{"compound": "monoclinic GeP", "method": "GW (G0W0 from r²SCAN)", "calculated direct band gap [eV]": 1.41, "spectral weight of the quasiparticle peak at the VBM": 0.77, "quasi-particle pole strength at the conduction band bottom": 0.78, "calculated energy gap including spin-orbit interaction [eV]": 1.21, "calculated direct band gap with SOC [eV]": 1.41, "measured": "band gap = 0.9 eV"}